Calculated properties

AsBeK (P6̄m2)
functional: GGA-PBEsol
lowest Γ-point phonon frequency excluding acoustic modes (imaginary reported as negative): 107.0 1/cm

Al₃AsInP₃ (Pm), in the GaAl₃P₃As lattice
functional: r2SCAN+SOC
calculated band-gap energy: 1.7 eV

SnTe₃ (P4/mmm)
functional: HSE06 hybrid DFT
remark: doubtful
lowest Γ-point phonon frequency excluding acoustic modes (imaginary reported as negative): 24.83 1/cm

LaZn₃ (Pmmn)
functional: HSE06 hybrid DFT
DOS within ~0.2 eV of EF: 0.571 states/eV per atom

AgCNO (P2₁/m)
functional: HSE06+D3
calculated direct gap Eg,dir: 4.650 eV

GaLi₃ (Fm3̄m)
functional: GGA-PBEsol
formation energy: -0.2 eV/atom

Al₂LaSi₂Sr (P3̄m1)
functional: r2SCAN meta-GGA
DOS within ~0.2 eV of EF: 0.373 states/eV per atom
intraband plasma frequency ωp (isotropic average): 3.156 eV
unscreened plasma frequency along c: 2.679 eV
directionally averaged resistivity–mean free path product: 26.21 10⁻¹⁶ Ω m²
ab-plane ρ × λ: 22.37 10⁻¹⁶ Ω m²
bulk resistivity × MFP, c direction: 39.90 10⁻¹⁶ Ω m²

CNiRh₂Zn (P4/mmm)
functional: HISS
calculated band-gap energy: 0.0 eV

AlSe₃TeTlZn (P1)
functional: evGW@r2SCAN
calculated direct gap Eg,dir: 1.675 eV

Al₂AsInSb₂ (P3m1)
functional: r2SCAN meta-GGA
formation energy: -0.3 eV/atom

TaVSn2 (Imm2)
functional: GGA-PBEsol
V/N: 21 Å³ per atom

CrTa₃ (Immm)
functional: GGA-PBEsol
remark: without LO-TO splitting
ω_max(Γ): 241 1/cm

C₂HfN₂Ti₃ (P4/mmm)
functional: SevenNet-0 (machine-learned potential)
bulk elastic modulus: 247 GPa

Ag₂NiO₄Pd (P2/m)
functional: r2SCAN meta-GGA
average distance from Pd to its 4 nearest neighbors: 1.995 Å
average distance from Ni to its 4 nearest neighbors: 1.867 Å

MoVW₂ (Fm3̄m)
functional: GGA-PBEsol
DOS within ~0.2 eV of EF: 0.464 states/eV per atom
mean Fermi speed: 6.856 10⁵ m/s

I₆IrLiRb₂ (P3̄m1)
functional: r2SCAN+SOC
calculated band-gap energy: 1.6 eV

N₂O (dinitrogen monoxide) (Pnma), at a pressure of 2 GPa
functional: GW (G₀W₀@PBEsol)
calculated band-gap energy: 10.1 eV

HfMoZr (I4mm)
functional: DFT-LDA
DOS within ~0.2 eV of EF: 1.546 states/eV per atom
mean Fermi speed: 2.935 10⁵ m/s

WMoPt2 (I4/mmm)
functional: vdW-DF-cx
formation energy: -0.2 eV/atom

WZr₄ (I4/m), in the Ta₄W lattice
functional: HSE06 hybrid DFT
DOS within ~0.2 eV of EF: 0.831 states/eV per atom

W3SSe5 (P3m1), on the lattice of Zr3SSe5
functional: rVV10
lowest Γ-point phonon frequency excluding acoustic modes (imaginary reported as negative): 12.79 1/cm

In2Ga2AlP5 (R3m)
functional: GFN1-xTB (tight binding)
C44: 28.77 GPa
Voigt-Reuss-Hill Poisson ratio ν_VRH: 0.299
estimated Vickers hardness (empirical correlation): 4.938 GPa
longitudinal sound velocity vl (polycrystalline): 5.412 km s⁻¹
transverse elastic wave velocity in the polycrystal: 2.899 km s⁻¹
Debye temperature (elastic): 336.5 K

AlVO₄ (aluminum orthovanadate) (F4̄3m), ε_biax = +2% in the (001) plane
functional: GGA-PBEsol
remark: without LO-TO splitting
ω_max(Γ): 1002 1/cm

GeO₂ (germanium oxide) (Ibam)
functional: GGA-PBEsol
static εr: 7
measured: GeO2 (P42/mnm): static permittivity 14.5 (single crystal, in the basal plane, infrared reflectance)

W2IrRu (P4/mmm)
functional: PET-OMat-S (machine-learned potential)
remark: without LO-TO splitting
ω_max(Γ): 201 1/cm

TaTiGe (P-62m)
functional: TM
remark: doubtful: it includes the strain energy of another functional's geometry
formation energy: -0.6 eV/atom

BiNa₂Se₂Te₂Y (P2/m)
functional: DFT-LDA
electron effective mass m*: 0.19 mₑ

KLa₂NbO₆ (C2/m), ε_biax = +1.5% in the (010) plane
functional: PET-OMat-S (machine-learned potential)
V/N: 17 Å³ per atom

Au₂BaO₄ (I4₁/a), +1.2% uniaxial strain parallel to [001]
functional: PBE0
calculated direct gap Eg,dir: 3.779 eV

Au2SnSb (R-3m)
functional: GGA-PBEsol
lowest Γ-point phonon frequency excluding acoustic modes (imaginary reported as negative): 79.98 1/cm

KSrSb (P63/mmc)
functional: PET-OMAD-S (machine-learned potential)
shear modulus (VRH average): 17.22 GPa
Young's modulus (Voigt–Reuss–Hill average): 42.31 GPa
C11: 51.15 GPa
C12: 21.49 GPa
C13: 11.90 GPa
C33: 43.62 GPa

AgInTe2 (P-4m2)
functional: GGA-PBEsol
remark: without LO-TO splitting
ω_max(Γ): 170 1/cm
measured: AgInTe2 (I-42d): highest zone-centre phonon 168 cm⁻¹ (far-infrared reflectivity)